- AgTlGe2O6 [R-3]: SCAN electron effective mass 0.30 m0
- LiMn₃Fe₂O₈ [R3m, no. 160], under an applied pressure of 1.5 GPa: SevenNet-l3i5 (machine-learned potential) volume 11 A^3/atom
- Ag₂CuSn [P3m1, no. 156]: DFT-r2SCAN volume 18 A^3/atom
- hafnium(IV) sulfide (HfS₂) [Fd3̄m, no. 227], +2% equibiaxial strain in (111), other strain components zero: DFT-PBE m_h* (harmonic average over directions) 0.525 m0, energy relative to the unstrained structure 5.868 meV atom⁻¹, average in-plane stress (tensile positive) 2.056 GPa
- Ru₂CoPdSi₈ [R3m, no. 160], under an applied pressure of 3 GPa: WC electronic DOS in a window of about ±0.4 eV centered on the Fermi energy 0.355 states/eV per atom
- C15 CaIr₂ [Fd3̄m, no. 227]: DFT-r2SCAN (remark: without LO-TO splitting) maximum zone-center phonon frequency (no LO-TO splitting) 238 cm^-1
- ordered W₀.₇₅Mo₀.₂₅O₃ [P4, no. 75]: DFT-PBEsol (remark: doubtful) m_h* (harmonic average over directions) 1.778 m0
- MoAg [Pm3̄m, no. 221]: DFT-PBEsol (remark: doubtful) average Fermi velocity 4.071 10⁵ m/s
- InBSb2 [P3m1], at 1.5 GPa: r2SCAN+SOC electronic DOS in a window of about ±0.2 eV centered on the Fermi energy 0.200 states/eV per atom, average Fermi velocity 4.491 10⁵ m/s
- Al5InN6 [P-3m1]: DFT (LDA) lattice parameter along the a axis 2.902 Å, lattice parameter c 14.35 Å, mass density 5.294 g/cm^3, average nearest-neighbor distance 2.039 Å, shortest center-to-vertex distance in the N coordination polyhedron 2.004 Å, d_max from N to its first coordination shell 2.228 Å
- La₂PbTiO₆ [R3̄, no. 148]: r2SCAN+rVV10 (remark: doubtful) m_h* (harmonic average over directions) 0.810 m0
- tin(II) oxide (SnO) [Pmn2₁, no. 31]: r2SCAN+rVV10 volume 19 A^3/atom; vs expt.: SnO (P4/nmm): volume 17.46 Å³/atom (diffraction)